Calculations on NaGdTiO4 in Pbcm with r2SCAN+U (remark: without LO-TO splitting) yield an ω<sub>max</sub>(Γ) of 905 cm⁻¹. With r2SCAN, we obtain for Ca2ZrO4 in Pbam (remark: without LO-TO splitting) an ω<sub>max</sub>(Γ) of 652 cm⁻¹. Calculations on SrMo<sub>3</sub>O<sub>10</sub> in P2<sub>1</sub>/c with r2SCANh (remark: without LO-TO splitting) yield an ω<sub>max</sub>(Γ) of 1022 cm⁻¹. With r2SCAN+U, we obtain for Mg4Fe3GaO4(BO3)4 in Pm (remark: without LO-TO splitting) an ω<sub>max</sub>(Γ) of 1434 cm⁻¹. With r2SCANh, we obtain for BaSr4O5 in C2/m (remark: without LO-TO splitting) an ω<sub>max</sub>(Γ) of 417 cm⁻¹. Calculations on ZrNbO<sub>4</sub> in C2/m with r2SCANh (remark: without LO-TO splitting) yield an ω<sub>max</sub>(Γ) of 833 cm⁻¹. Calculations on BaSc<sub>2</sub>(SO<sub>3</sub>)<sub>4</sub> in P-1 with r2SCANh (remark: without LO-TO splitting) yield an ω<sub>max</sub>(Γ) of 1082 cm⁻¹. Calculations on KCaBO<sub>3</sub> in C2/c with r2SCAN0 (remark: without LO-TO splitting) yield an ω<sub>max</sub>(Γ) of 1242 cm⁻¹. With PBE0, we obtain for thortveitite-type Ca<sub>2</sub>As<sub>2</sub>O<sub>7</sub> (remark: without LO-TO splitting) an ω<sub>max</sub>(Γ) of 959 cm⁻¹. Calculations on Cd<sub>3</sub>Se<sub>2</sub>S in Cmc2<sub>1</sub> with r2SCAN (remark: without LO-TO splitting) yield an ω<sub>max</sub>(Γ) of 273 cm⁻¹. With r2SCAN, we obtain for BaCuScS3 in Cmcm (remark: without LO-TO splitting) an ω<sub>max</sub>(Γ) of 316 cm⁻¹. Calculations on CaScO(BO3) in Pnma with r2SCAN (remark: without LO-TO splitting) yield an ω<sub>max</sub>(Γ) of 1363 cm⁻¹. Calculations on CdAlSbTe in R3m with HSE06 (remark: without LO-TO splitting) yield an ω<sub>max</sub>(Γ) of 305 cm⁻¹. Calculations on cubic KY<sub>3</sub>F<sub>10</sub> with r2SCAN0 (remark: without LO-TO splitting) yield an ω<sub>max</sub>(Γ) of 510 cm⁻¹. With r2SCANh, we obtain for Ba2BiScO6 in Fm-3m (remark: without LO-TO splitting) an ω<sub>max</sub>(Γ) of 731 cm⁻¹. With r2SCAN+U, we obtain for Bi<sub>2</sub>MgMnO<sub>6</sub> in C2/c (remark: without LO-TO splitting) an ω<sub>max</sub>(Γ) of 667 cm⁻¹. With r2SCANh, we obtain for Cu<sub>2</sub>ZnSiTeSe<sub>3</sub> in Cm (remark: without LO-TO splitting) an ω<sub>max</sub>(Γ) of 403 cm⁻¹. Calculations on AgMgGaSe<sub>3</sub> in I-42d with r2SCAN+rVV10 (remark: without LO-TO splitting) yield an ω<sub>max</sub>(Γ) of 324 cm⁻¹. Calculations on Al2Si2O7 in C2/c with r2SCAN (remark: without LO-TO splitting) yield an ω<sub>max</sub>(Γ) of 1130 cm⁻¹. Calculations on russellite Bi<sub>2</sub>WO<sub>6</sub> with r2SCAN (remark: without LO-TO splitting) yield an ω<sub>max</sub>(Γ) of 985 cm⁻¹. In the lab, it shows a highest zone-centre phonon of 816 cm⁻¹ (orthorhombic Aurivillius, powder, 300 K, Raman). Calculations on Er3O4Cl in Cmcm with r2SCAN (remark: without LO-TO splitting) yield an ω<sub>max</sub>(Γ) of 635 cm⁻¹. With r2SCAN+rVV10, we obtain for Ca<sub>3</sub>CdTe<sub>4</sub> in P-43m (remark: without LO-TO splitting) an ω<sub>max</sub>(Γ) of 201 cm⁻¹. With r2SCANh, we obtain for La(CN<sub>2</sub>)Cl in P2<sub>1</sub>/m (remark: without LO-TO splitting) an ω<sub>max</sub>(Γ) of 2078 cm⁻¹. With r2SCANh, we obtain for zircon (ZrSiO<sub>4</sub>) (remark: without LO-TO splitting) an ω<sub>max</sub>(Γ) of 1024 cm⁻¹. When it is measured, the highest zone-centre phonon is 1008 cm⁻¹ (zircon, tetragonal, Raman spectroscopy). With r2SCANh, we obtain for Y<sub>2</sub>HgO<sub>4</sub> in Fd-3m (remark: without LO-TO splitting) an ω<sub>max</sub>(Γ) of 560 cm⁻¹. With r2SCAN, we obtain for 1:2 ordered perovskite Ba<sub>3</sub>MgNb<sub>2</sub>O<sub>9</sub> (remark: without LO-TO splitting) an ω<sub>max</sub>(Γ) of 786 cm⁻¹. As measured, it has a highest zone-centre phonon of 789 cm⁻¹ (Raman spectroscopy). With r2SCAN, we obtain for Cd<sub>2</sub>ZnS<sub>3</sub> in Imm2 (remark: without LO-TO splitting) an ω<sub>max</sub>(Γ) of 313 cm⁻¹. Calculations on MgZnS2 in P-4m2 with r2SCAN+rVV10 (remark: without LO-TO splitting) yield an ω<sub>max</sub>(Γ) of 359 cm⁻¹. Calculations on CuGe<sub>12</sub>Si<sub>16</sub>P<sub>3</sub> in P1 with r2SCAN (remark: without LO-TO splitting) yield an ω<sub>max</sub>(Γ) of 500 cm⁻¹. With HSE06, we obtain for ZrO<sub>2</sub> in C2/m (remark: without LO-TO splitting) an ω<sub>max</sub>(Γ) of 822 cm⁻¹. When ZrO2 (monoclinic, P21/c) is measured, the highest zone-centre phonon is 757 cm⁻¹ (highest Raman-active mode, Raman spectroscopy). Calculations on Ag2CdGeS4 in Pmn21 with r2SCANh (remark: without LO-TO splitting) yield an ω<sub>max</sub>(Γ) of 396 cm⁻¹. With r2SCANh, we obtain for BaSrZr<sub>2</sub>O<sub>6</sub> in P4/mmm (remark: without LO-TO splitting) an ω<sub>max</sub>(Γ) of 770 cm⁻¹.